mBEEF run on SrAu2AgAl2, (11-20) surface slab, ≈9 Å thick, Ag → Cd substitution at the outermost Ag sites (remark: doubtful) finished: density of electronic states g(E) within roughly 0.2 eV on either side of the Fermi level = 0.430 states/eV per atom
AM05 run on Cs2CaI4 (I4/mmm), Br substituting for I (2-fold site), 1 in 20 (remark: doubtful: it includes the strain energy of another functional's geometry) finished: substitution energy = -0.42 eV
LDA (VWN) run on HfZrO (#156) finished: density of electronic states g(E) within roughly 0.4 eV on either side of the Fermi level = 0.324 states/eV per atom
HSE run on NiPd5C2 (C2) finished: density of electronic states g(E) within roughly 0.4 eV on either side of the Fermi level = 0.303 states/eV per atom, mixing energy relative to Ni3C and Pd3C in the R-3c structure = 22.51 meV per atom
mTASK run on MgAg2SiTe3S (#8) finished: reciprocal of the direction-averaged inverse hole effective mass = 0.597 m0
BLYP run on Ta3W2Mo3 (100) (#71), film thickness 8.0 Å finished: workfunction = 3.09 eV
DFT-LDA run on GaAl6As7 (#119), Al_{As}[0] (site 1 of 4), pure-element reservoirs, 28-atom supercell (remark: doubtful: it includes the strain energy of another functional's geometry) finished: defect formation enthalpy ΔH_f = 2.91 eV
optB88-vdW run on CaRh2B2 (Fddd) finished: density of electronic states g(E) within roughly 0.4 eV on either side of the Fermi level = 0.233 states/eV per atom
PET-OMAD-S (machine-learned potential) run on La4Cs4SeS3Te4 (#160) finished: K_0 = 30 GPa
r²SCAN run on CaIrGa3 (I4mm), (100) surface, 6.3 Å film (remark: doubtful: the cell's symmetry or starting geometry may have kept it from a lower structure) finished: surface formation energy = 1.07 J m-2
r2SCAN+rVV10 run on NaCrSe2 (#160), S_{Se} (site 2 of 2), sublattice concentration 1/14 finished: calculated widest band gap in the vicinity of the Fermi level = 1.019 eV, calculated energy of the lowest unoccupied state relative to the highest occupied state = 1.019 eV
r²SCAN run on RbH2OF (#62) finished: cell parameter a = 7.989 Å, length of lattice vector b = 4.172 Å, c-axis lattice parameter = 8.289 Å
HSE run on TiNbMo4Ru2 (R-3m), (11-20) surface, 6.6 Å film finished: calculated band-gap energy = 0.00 eV
r²SCAN run on TlGaO2 (#12) finished: cell parameter a = 10.40 Å, length of lattice vector b = 3.438 Å
r2SCAN+SOC run on Pd4Au2Cu5 (001) (#12), film thickness 11.6 Å finished: density of electronic states g(E) within roughly 0.2 eV on either side of the Fermi level = 0.341 states/eV per atom
r2SCAN+SOC run on Pd4BiAs3 (010) (#44), film thickness 18.0 Å (remark: doubtful: it includes the strain energy of another functional's geometry) finished: surface formation energy = 1.05 J m-2
PET-OMat-S (machine-learned potential) run on MgMoPd6 (#123), Mo_{Pd}[0] (next to 2 Mg, 2 Mo and 8 Pd), pure-element reservoirs, 32-atom supercell finished: defect formation enthalpy ΔH_f = 0.58 eV
GGA-PBEsol run on AuSb (Pnma), (100) surface, 12.3 Å film finished: density of electronic states g(E) within roughly 0.4 eV on either side of the Fermi level = 0.458 states/eV per atom
GGA-PBEsol run on GaTaO4 (110) (#12), film thickness 10.8 Å finished: ionisation energy = 7.02 eV
HSE run on Zr3GeO8 (I-42m) finished: cell parameter a = 5.000 Å, c-axis lattice parameter = 10.46 Å [measured: a = 5.005, c = 10.452 Å (diffraction)]
vdW-DF-C09 run on La2Au7Al3 (#10), Si_{Al} (next to 2 Al and 6 Au), sublattice concentration 1/6 finished: density of electronic states g(E) within roughly 0.4 eV on either side of the Fermi level = 0.436 states/eV per atom
r2SCAN-L run on WSn3S4Se4 (Cm), neutral Se vacancy (site 3 of 3), 24-atom cell finished: density of electronic states g(E) within roughly 0.4 eV on either side of the Fermi level = 0.389 states/eV per atom
DFT-LDA run on KNaCu2Te2 (11-20) (#164), film thickness 6.6 Å finished: calculated band-gap energy = 1.42 eV
r²SCAN run on Sr2LaInTe4 (P2/m), neutral In-on-Te antisite (next to 2 In, 1 La and 3 Sr), 32-atom cell, from the pure elements finished: defect formation enthalpy ΔH_f = 3.66 eV